ordered Mg0.75Zn0.25O (R-3m), (11-20) face, thickness t = 7.6 Å; GGA-PBE; ionisation energy: 4.65 eV
KO3Br (R3m), (11-20) face, thickness t = 11.8 Å; HSE; ionisation energy: 7.49 eV
L10 NiFe, (101) face, thickness t = 12.4 Å; GGA-PBE; electron work function: 4.86 eV
ordered CuIn0.5Al0.5O2 (R-3m), neutral In monovacancy, 32-atom simulation cell; GGA-PBEsol; calculated maximum bandgap in the neighbourhood of the Fermi energy: 1.173 eV; calculated HOMO-LUMO gap: 0.000 eV
Y2AlSnGe2 (C2/m), (100) surface, 15.6 Å film; GGA-PBE; electron work function: 2.96 eV
CoPd2Ni (Pmm2), (110) face, thickness t = 4.3 Å; MACE-MPA-0 (machine-learned potential); surface energy σ: 1.50 J/m^2
PbBr2 (P63mc), freestanding sheet, 3L; rev-vdW-DF2 (remark: doubtful); CBM depth below vacuum: 4.48 eV
TiVGe4 (F222), (110) face, thickness t = 8.5 Å; MACE-MPA-0 (machine-learned potential); surface energy σ: 1.58 J/m^2
ordered Al0.5Ga0.5 (P4/mmm); r²SCAN (remark: doubtful: the cell and its end members may not have kept one structure); mixing energy relative to Al and Ga in the Fm-3m structure: 27.96 meV per atom
tetradymite-type Sb2SeTe2; PBE+D3(BJ); volume: 29.7 Å³/atom [measured: volume 30.32 Å³/atom (302 K, diffraction)]
InAlPSb (R3m), (11-20) surface, 4.3 Å film; PET-OMat-S (machine-learned potential); surface energy σ: 0.43 J/m^2
NbZrS2Te2 (P2/m), freestanding sheet, 2L; rev-vdW-DF2; electron work function: 4.98 eV
RuPdSi4 (R-3m), Ge-for-Si substitution (10-fold site), 1 out of 16; PET-MAD-S 1.6 (machine-learned potential); energy of substitution: 0.45 eV
Si2CGe (P3m1), neutral Si antisite on the C site, (0001) biaxial strain ε = +2% (indexed on the ordered crystal's axes), 36 atoms per cell; GGA-PBEsol; DOS near EF (about ±0.4 eV): 0.129 states/eV per atom
TiAlAs (Fdd2), (010) face, thickness t = 11.1 Å; r²SCAN+rVV10 (remark: doubtful: it includes the strain energy of another functional's geometry); surface energy σ: 1.85 J/m^2
wurtzite BN, (11-20) face, thickness t = 7.7 Å; GGA-PBEsol (remark: doubtful: it includes the strain energy of another functional's geometry); surface energy σ: 2.51 J/m^2
HfO2, (001) film, about 8 Å thick, with Ti for the outermost Hf; GGA-PBE; average nearest-neighbor distance: 1.939 angstrom; height difference Δz between the highest and lowest atoms: 6.209 angstrom; substituent–host nearest-neighbor distance in the film: 1.850 angstrom
ordered Cs0.5K0.5Cl0.5I0.5 (P4/mmm); HSE03 (remark: doubtful: it includes the strain energy of another functional's geometry); mixing enthalpy with respect to P4/mmm K2ClI and P4/mmm Cs2ClI: 42.37 meV per atom
TiGeO4 (Cmmm), (010) face, thickness t = 9.8 Å; GGA-PBEsol; CBM depth below vacuum: 6.95 eV
Si5C4Ge (Cm); PET-OMAD-S (machine-learned potential); Hill-averaged shear modulus GH: 129.8 GPa; Hill Young's modulus EH: 311.7 GPa; Poisson's ratio νH in the Hill approximation: 0.200; Vickers hardness (empirical model): 19.61 GPa
Mn (Fm-3m), (110) surface, 8.7 Å film; WC (remark: doubtful: it includes the strain energy of another functional's geometry); surface energy σ: 3.32 J/m^2
LiAg3I4 (P-43m), Cd substituting for Li, 1 in 4; GGA-PBEsol (remark: doubtful: the moment doesn't fit the electron count, so bands are partly filled on this k-mesh); total spin moment per cell: 0.746 μB; largest on-site spin moment: 0.190 μB
Al7Ga2P3As6 (Cm); GGA-PBE; mixing enthalpy with respect to P3m1 Ga3PAs2 and P3m1 Al3PAs2: 4.098 meV per atom
L10 NiPd (P4/mmm), (110) surface, 3.8 Å film; GGA-PBEsol; average nearest-neighbor distance: 2.451 angstrom; separation of the film's two opposite outermost atomic planes: 1.992 angstrom; shortest nearest-neighbor distance: 2.409 angstrom
TaW2 (Fmmm), (010) face, thickness t = 9.2 Å; GGA-PBE; average nearest-neighbor distance: 2.742 angstrom; separation of the film's two opposite outermost atomic planes: 6.976 angstrom; shortest nearest-neighbor distance: 2.706 angstrom
GaAl5P6 (P3m1), neutral Al vacancy (site 3 of 5), 36-atom cell, from the pure elements; GGA-PBEsol; formation energy: 5.07 eV
monoclinic AlGaO3; TPSS; directionally averaged hole effective mass (harmonic mean): 4.155 mₑ
ordered Ge0.5Si0.5O2 (C2221), (110) face, thickness t = 10.0 Å; SevenNet-l3i5 (machine-learned potential); surface energy σ: 1.02 J/m^2
ZrNbFe4 (F-43m), neutral Zr antisite on the Fe site, 24-atom cell, μi = μi(pure element); GGA-PBE; formation energy: 1.42 eV
MgZnO2 (P-4m2), neutral Mg-on-Zn antisite, 32-atom cell; PBE0@PBE; calculated maximum bandgap in the neighbourhood of the Fermi energy: 4.644 eV; calculated HOMO-LUMO gap: 4.644 eV [measured: Mg0.5Zn0.5O (alloy): band gap 4.5 eV (film, metastable solid solution)]
baddeleyite-type NbNO, (010) face, thickness t = 10.0 Å; HSE06@PBE; ionisation energy: 3.81 eV
LaNi2P2 (I4/mmm), neutral La monovacancy, 25-atom simulation cell; GGA-PBEsol; DOS near EF (about ±0.4 eV): 0.574 states/eV per atom